Calculated properties

crystal, symmetry, system, functional, remark, result, lab value
triclinic Sr4Re7O28Cl, P1, spin polarization neglected, r²SCAN, -, atomic volume 19.2 Å³ per atom, -
tetragonal Ca5Cu2H14, I4/mmm, -, PBEsol, -, atomic volume 9.6 Å³ per atom, -
Ca2PdIn, Fm-3m, -, r²SCAN, -, hyperbolic bandwidth 0.00 eV; C* 25; color coordinate L* 69; colour coordinate a* 23; color coordinate b* 9; minimum ħω_p over polarizations 6.13 eV, -
trigonal SrMg2Sb2, P-3m1, -, r2SCAN+rVV10, -, formation energy from the elements -0.93 eV/atom, -
orthorhombic Cs2HfP2, Ibam, -, "r2SCAN, of the electrons alone, at long wavelengths", -, birefringence 0.725; optical index n 2.345, -
tetragonal MnPt5As, P4/mmm, -, r²SCAN, -, magnetic moment per atom 0.68 μB per atom, "saturation moment per atom = 0.5059 μB (tetragonal MgPt5As-type, powder, 1.8 K, field-dependent magnetisation)"
Li2CdSe2, R3m, -, DD-r2SCANH with spin-orbit coupling, -, computed Eg 3.01 eV, -
tetragonal HfCuSiP, P4/nmm, "wavelength: 633, thickness: 10", "r2SCAN, for the best-conducting or the mean polarisation", -, first plasmon energy Ep (best-conducting or mean polarisation) 19.42 eV, -
CuZr3Te6, P31m, compare: mixture, LDA against the same mixture, -, LDA decomposition energy (compound minus competing-phase mixture) 23 meV/atom, -
rhombohedral Ba3CaPt, R3m, -, r²SCAN, -, ρ 4.30 g/cm^3; ΔE vs. competing phases 92 meV/atom; crystal binding energy relative to isolated atoms 3.17 eV/atom; DOS at EF 0.57 per eV per atom, -
tetragonal BaMg2SnBi, P4/nmm, -, r2SCAN+rVV10, -, formation energy from the elements -0.62 eV/atom, -
Cs3PO4, I-42m, -, r²SCAN, without LO-TO splitting, maximum zone-center phonon frequency (no LO-TO splitting) 972 cm^-1, -
orthorhombic Li3CaCu2, Cmmm, -, r²SCAN, -, magnetic moment per atom 0.00 μB per atom, -
KBr, Pm-3m, -, r²SCAN, -, magnetic moment per atom 0.00 μB per atom, -
monoclinic Na5AgGe2S7, C2/c, -, r²SCAN, -, atomic volume 22.4 Å³ per atom, "volume = 22.52 Å³/atom (296 K, diffraction)"
KVO3, Pbcm, -, r²SCAN, -, ρ 2.93 g/cm^3; ΔE vs. competing phases -19 meV/atom; crystal binding energy relative to isolated atoms 5.35 eV/atom, "density = 2.9 g/cm³ (orthorhombic, directly measured)"